## SeSn, nanosheet, +3% biaxial strain in its plane
r2SCAN meta-GGA results
remark: doubtful: it relaxed to a cell whose proportions differ from the given one's by over 8%
ionization energy: 5.02 eV

## wurtzite CdS in #186
DFT (PBEsol) results
mass density: 4.833 g/cm^3
mean nearest-neighbour distance: 2.525 Å
a: 4.130 Å
unit-cell parameter c: 6.722 Å
mean distance between the cadmium site and the 4 closest atoms: 2.526 Å
measured: density = 4.82 g/cm³ (300 K), a = 4.136, c = 6.714 Å (hexagonal, 300 K)

## tetragonal Mo2N, +3.6% biaxial strain in the (001) plane
PET-OMAD-S (machine-learned potential) results
volume: 12.3 Å3/atom
measured: unstrained Mo2N (I41/amd): volume = 11.76 Å³/atom (diffraction)

## CGe2PbSi2 in #156
PW91 results
remark: doubtful
DOS near EF (about ±0.2 eV): 0.319 states/eV per atom